DFT results

Q: What does r²SCAN give for orthorhombic ordered In0.2Al0.8P0.6As0.4(100) (Imm2, No. 44) (8.0 Å film) (remark: doubtful: it includes the strain energy of another functional's geometry)?
A: The surface energy is 0.87 J m-2.

Task: estimate the HSE result for 2H-germanium(0001) (13.4 Å film, hydrogen-capped).
Answer: calculated min. direct gap 0.617 eV

Q: What does r²SCAN give for an oxygen substitutional on phosphorus in a sheet of boron phosphide (1 in 16)?
A: The CBM depth below vacuum is 4.05 eV.

Task: estimate the GGA-PBE result for neutral antisite germanium on the titanium sublattice (site 1 of 2) in orthorhombic GeTi2VO8 (Cmm2, No. 35) (24-atom cell).
Answer: total magnetic moment per cell 1.999 μ_B and largest on-site spin moment 0.927 μ_B

Task: estimate the SevenNet-0 (machine-learned potential) result for a neutral mercury-site vacancy in hexagonal ordered Mg0.625Hg0.375 (P63/mcm, No. 193) (32-atom cell, Hg-rich).
Answer: formation enthalpy 0.85 eV

Task: estimate the rev-vdW-DF2 result for a neutral Se-on-W antisite (site 3 of 3) in W3MoS4Se4 (Pmm2) (24-atom cell, from the pure elements).
Answer: formation enthalpy 5.15 eV

Task: estimate the rev-vdW-DF2 result for monoclinic ordered W0.6Mo0.4 (C2/m, No. 12).
Answer: DOS near EF (about ±0.2 eV) 0.534 states/eV per atom

Q: What does r2SCAN+rVV10 give for a vanadium substitutional on niobium in monoclinic NbW3Te8 (Pm, No. 6) (1 in 4)?
A: The DOS near EF (about ±0.4 eV) is 0.276 states/eV per atom.

Task: estimate the WC result for a tungsten substitutional on tantalum in trigonal ZrTa2C3 (P-3m1, No. 164) (1 in 8).
Answer: DOS near EF (about ±0.4 eV) 0.310 states/eV per atom

Q: What does GGA-PBEsol give for a tin substitutional on indium (3-fold site) in rhombohedral In2NAs (R3m, No. 160) (1 in 14)?
A: The a is 3.876 Å, the c lattice constant is 19.72 Å, the ⟨d⟩ from the doped site to its 3 NNs is 2.361 Å and the atomic volume change ΔΩ/Ω0 is 0.659 %.

Q: What does MACE-MPA-0 (machine-learned potential) give for monoclinic ordered Ge0.5Si0.5O2 (P21, No. 4)?
A: The average volume per atom is 16.5 Å³ per atom.

Task: estimate the PBE+D3(BJ) result for the (0001) surface of InGaO3 (R-3) (18.8 Å film).
Answer: calculated min. direct gap 1.740 eV
In experiments on bulk InGaO3 (β-Ga2O3 type, C2/m), the band gap is 3.3 eV (approximate).

Task: estimate the PET-MAD-S 1.6 (machine-learned potential) result for orthorhombic Ni2GeNb(100) (Pmmn, No. 59) (8.0 Å film).
Answer: surface energy 2.21 J m-2

Q: What does LDA give for orthorhombic RhCo2 (Immm, No. 71) (remark: doubtful: it includes the strain energy of another functional's geometry)?
A: The heat of formation is 0.15 eV atom⁻¹.

Q: What does PBE+D3(BJ) give for a phosphorus substitutional on selenium in trigonal WSSe (P-3m1, No. 164) (25% P)?
A: The a is 3.206 Å, the c lattice constant is 12.20 Å, the ⟨d⟩ from the doped site to its 3 NNs is 2.431 Å and the atomic volume change ΔΩ/Ω0 is -2.568 %.

Task: estimate the r²SCAN result for 2H-silicon carbide(10-10) (P63mc, No. 186) (13.4 Å film, hydrogen-capped).
Answer: CBM depth below vacuum 2.11 eV

Q: What does HSE give for orthorhombic ordered InP0.5As0.5(100) (Pmn21, No. 31) (8.6 Å film)?
A: The ionization energy is 5.48 eV.

Task: estimate the HSE06@PBE result for rhombohedral Al2CS(11-20) (R3m, No. 160) (6.9 Å film).
Answer: calculated Eg 1.98 eV

Q: What does LDA give for a (11-20)-oriented slab of ordered Cd0.5Hg0.5S (about 8 Å thick ({110} on the underlying cubic axes))?
A: The ionization energy is 6.06 eV.

Q: What does LAK give for a neutral germanium-site vacancy in trigonal MgGe2Br6 (P-3m1, No. 164) (36-atom cell)?
A: The calculated widest DOS gap near the Fermi level EF is 2.021 eV and the calculated E_LUMO − E_HOMO is 0.469 eV.

Q: What does LDA give for a (100)-oriented slab of LaCoSi (about 8 Å thick (on the ordered crystal's own axes), with Sn for the outermost Si)?
A: The work function is 3.49 eV.

Task: estimate the LDA result for orthorhombic nickel germanide(010) (6.9 Å film).
Answer: DOS near EF (about ±0.4 eV) 0.522 states/eV per atom

Task: estimate the PBE+rVV10L result for ruthenium(10-10) (4.7 Å film).
Answer: work function 4.95 eV
Measurements on it find a work function of 4.6 eV (single crystal, (10-10) face, recommended from several methods).

Q: What does GGA-PBE give for the (100) facet of stishovite (silica) (P42/mnm, No. 136) (10.5 Å film)?
A: The calculated min. direct gap is 4.694 eV.
Experimentally, bulk SiO2 (P42/mnm) has an optical gap of 8.75 eV (single crystal, 290 K, optical absorption threshold).

Task: estimate the rev-vdW-DF2 result for Sn8Se3S5 (Cm).
Answer: calculated Eg 0.74 eV

Task: estimate the HSE result for monoclinic ordered Mg3Sb0.5As1.5 (Cm, No. 8).
Answer: calculated widest DOS gap near the Fermi level EF 1.352 eV and calculated E_LUMO − E_HOMO 1.352 eV

Q: What does r²SCAN give for a neutral Si vacancy (next to 9 Si, 2 Ti and 3 Zr) in ZrTiSi4 (F222) (36-atom cell)?
A: The DOS near EF (about ±0.4 eV) is 0.385 states/eV per atom.

Q: What does SevenNet-0+D3(BJ) (machine-learned potential) give for a 2D sheet of monoclinic ordered W0.5Mo0.5S1.25Se0.75 (Cm, No. 8) (2 layers)?
A: The cleavage energy is 0.53 J m-2.

Q: What does GGA-PBEsol give for the (110) surface of zinc-blende HgSe (F-43m) (13.1 Å film)?
A: The ionization energy is 5.24 eV.
Measurements on HgSe (F-43m) find an ionisation energy of 5.8 eV (photoelectric threshold).

Q: What does PBE+D3(BJ) give for orthorhombic magnesium germanium phosphide(010) (Pna21, No. 33) (8.2 Å film)?
A: The ionization energy is 5.31 eV.

Task: estimate the r²SCAN result for orthorhombic CsYHgSe3(110) (Cmcm, No. 63) (12.2 Å film).
Answer: surface energy 0.34 J m-2

Q: What does PET-OMat-S (machine-learned potential) give for a hafnium substitutional on yttrium in monoclinic YSc2AlN4 (P2/m, No. 10) (1 in 4)?
A: The energy of substitution is -1.32 eV.